DFT results

[r²SCAN] AgInTe2 in R-3m, neutral Te-on-Ag antisite, 28-atom cell: DOS within ~0.4 eV of EF = 0.366 states/eV per atom
[PBE+D3(BJ)] wurtzite AsGa, (112̄0) facet, film 12.0 angstroms in thickness (remark: doubtful: it includes the strain energy of another functional's geometry): surface energy per unit area = 0.75 J m-2 [lab value: AsGa (zinc-blende, F-43m): surface energy = 0.86 J/m² ((110) face)]
[LDA] Al₂Ga₃InN₆ in Pm, No. 6 (remark: doubtful: it includes the strain energy of another functional's geometry): ΔH_mix relative to InGa₅N₆ (Pm) and InAl₅N₆ (Pm) = -3.899 meV/atom
[LDA] BiGe₂SbTe₅ in P1, No. 1, Biᵢ× center, 36-atom simulation cell, with respect to the elemental phases (remark: doubtful: it includes the strain energy of another functional's geometry): formation energy E_f = 0.01 eV
[WC] Au₃W₅ in Im3̄m, No. 229: calculated Eg = 0.00 eV
[PET-MAD-S 1.6 (machine-learned potential)] Sn2GeSeTe2 in Cm: bulk modulus B0 = 27 GPa
[PBEsol] ordered NaMnAs₀.₅Sb₀.₅ in P4mm, No. 99, Mg(Na) center (9-fold site), site fraction 1/8: a-axis lattice constant = 4.155 Å, c-axis lattice parameter = 7.099 Å, mean dopant–neighbour distance over the 9 closest atoms = 2.980 Å, change in average atomic volume = -2.344 %
[MACE-MPA-0+D3(BJ) (machine-learned potential)] GeS2 in P3221, (0001) surface, 9.2 Å film: surface energy per unit area = 0.61 J m-2
[PBE] LaPdRuSn₂ in I4̄m2, No. 119, (100) facet, film 8.9 angstroms in thickness: surface energy per unit area = 0.90 J m-2
[r2SCAN+rVV10] GeSe₆Sn₂ in C2/m, No. 12, freestanding sheet, 1-layer-thick film: ionization energy = 6.11 eV
[PBEsol] FeB-type LaSi: a-axis lattice constant = 8.356 Å, unit-cell parameter b = 3.962 Å, c-axis lattice parameter = 5.983 Å [lab value: a = 8.38, b = 3.99, c = 6.02 Å (diffraction, on the paper's own axes)]
[HSE06] β-Mg₂Si, (110) facet, film 4.5 angstroms in thickness: ionization energy = 4.06 eV
[r²SCAN] Co₄TaW in P6̄m2, No. 187, Fe(Co) center (site 3 of 3), doped with 12.5% iron: DOS within ~0.4 eV of EF = 1.137 states/eV per atom, spin polarization near EF = -23.90 %, net spin magnetic moment per cell = 13.14 μB, largest local spin magnetic moment μ_spin = 2.479 μB
[TPSS] Ga2Al2AsSb3 in Pm, Pb substituting for Al (next to 1 As and 3 Sb), 25% Pb: calculated E_gap (HOMO-LUMO) = 0.000 eV
[PBE] FePd in R-3m, (11-20) surface, 5.4 Å film: average distance from each atom to its closest neighbor = 2.518 Å, slab thickness d between the centres of the outermost atoms = 4.105 Å, minimum distance between any two atoms = 2.434 Å
[PBE+D3(BJ)] trigonal Se in P3₂21, No. 154, S(Se) center, site fraction 1/27: a-axis lattice constant = 4.059 Å, c-axis lattice parameter = 5.111 Å, mean dopant–neighbour distance over the 2 closest atoms = 2.284 Å, change in average atomic volume = -0.153 %
[PBEsol] TiMoC in P3m1, (11-20) surface, 4.5 Å film: WF = 3.59 eV
[PBEsol] O₅Ta₂ in Cmmm, No. 65, (010) facet, film 6.6 angstroms in thickness: CBM depth below vacuum = 4.01 eV [lab value: O5Ta2 (phase not stated): electron affinity = 3.3 eV]
[LDA] ordered Ge₀.₅Si₀.₅O₂ in I4₁md, No. 109, (110) facet, film 4.3 angstroms in thickness: calculated Eg = 3.12 eV
[HSEsol] BaSrTi2O6 in Amm2: calculated max. energy gap near EF = 3.200 eV, calculated E_gap (HOMO-LUMO) = 3.200 eV [lab value: Ba0.5Sr0.5TiO3 (alloy, Pm-3m): optical gap = 3.96 eV (film)]
[PBEsol] ordered WS₁.₅Se₀.₅ in Cm, No. 8, freestanding sheet, 2 ML (remark: doubtful): CBM depth below vacuum = 4.25 eV
[MACE-MPA-0 (machine-learned potential)] Al₃BiO₆ in R3, No. 146: bulk modulus B0 = 171 GPa
[HSE06@PBE] ferroelectric LiNbO3 in R3c, (11-20) surface, 10.4 Å film: calculated Eg = 5.04 eV [lab value: bulk LiNbO3 (R3c): optical gap = 3.8 eV (single crystal, onset of fundamental absorption, approximate)]
[HSE06@PBE] vacancy-ordered double perovskite Cs2SnCl6 in Fm-3m, (110) surface, 7.3 Å film: CBM depth below vacuum = 3.90 eV
[HSE03] AlLiS₂ in P3m1, No. 156, (112̄0) facet, film 5.6 angstroms in thickness: calculated Eg = 3.74 eV
[PBEsol] W3Re in Immm, (010) surface, 4.4 Å film: DOS within ~0.2 eV of EF = 0.852 states/eV per atom
[PET-OMat-S (machine-learned potential)] B₂C₂Y in P4/mbm, No. 127, Cl(B) center, site fraction 1/16: ΔE_sub = 5.17 eV
[rev-vdW-DF2] GeSb₂SeTe₃ in Cm, No. 8: enthalpy of formation = -0.14 eV atom⁻¹
[AM05] CuLaOS in P6̄m2, No. 187: calculated lowest direct band-gap energy E_dir = 0.190 eV [lab value: CuLaOS (ZrCuSiAs type, P4/nmm): band gap = 3.1 eV (direct)]
[PBEsol] AlO₃Sc perovskite, As(O) center (site 1 of 2), doped with 8.33% arsenic (remark: doubtful): net spin magnetic moment per cell = 0.488 μB, largest local spin magnetic moment μ_spin = 0.121 μB
[PBEsol] Cu₂S in P4₃2₁2, No. 96: average volume per atom = 14.1 Å³ per atom [lab value: volume = 15.02 Å³/atom (diffraction)]
[PET-OMAD-S (machine-learned potential)] AgTi₂ in I4/mmm, No. 139, Mg(Ag) center, site fraction 1/9: ΔE_sub = 0.28 eV